Calculated properties

Crystal	Symmetry	System	measured	Functional	Remark	Result
tetragonal Bi₂O₂Se	I4/mmm	+1.5% uniaxial strain parallel to [100]	unstrained Bi2O2Se (I4/mmm): electron mass = 0.37 m_e (along c)	PBEsol+D3(BJ)	doubtful: the gap is so narrow that the bands may be inverted	electron band mass 0.16 m0
Mn2FeAl	Fm-3m	-	-	AM05	not the ground state	calculated band gap 0.00 eV
orthorhombic CoIrW₂	Pmma	-2.25% (010) biaxial strain, out-of-plane dimension fixed	-	optPBE-vdW	-	DOS within ~0.4 eV of EF 0.748 states/eV per atom
orthorhombic AlMg₅Ni₆	Immm	-	-	AM05	-	DOS within ~0.4 eV of EF 0.515 states/eV per atom
monoclinic Pt₂S₁₀SnV₂	Cm	-	-	HSE06+D3(BJ)	-	net magnetization 0.14 Bohr magnetons per atom
B2 CoFe	Pm3̄m	-	volume = 11.66 Å³/atom (diffraction)	SCAN+rVV10	-	mean atomic volume 11.2 Å^3/atom
triclinic C₈H₉NSe	P1̄	(001) biaxial strain, ε = +1.5%	-	rVV10	-	mean atomic volume 10.3 Å^3/atom
SnPbAs2	R3m	-	-	rVV10	-	enthalpy of formation 0.07 eV atom⁻¹
ScZr2Rh4Zn	R-3m	+3% biaxial strain in the (11-20) plane, other dimensions held	-	r²SCAN	-	DOS within ~0.2 eV of EF 0.610 states/eV per atom; ΔE vs. the undeformed cell 30.86 meV per atom; average in-plane stress (tensile positive) 9.652 GPa
rhombohedral BiS₃Sc	R3c	(0001) biaxial strain, ε = -1%	-	HSE	-	calculated band gap 2.40 eV
rhombohedral Ag₂CTa₂	R3̄m	-	-	SevenNet-l3i5 (machine-learned potential)	-	enthalpy of formation -0.24 eV atom⁻¹
RhNi7	Fm-3m	-	-	DFT-LDA	-	mean atomic volume 10.5 Å^3/atom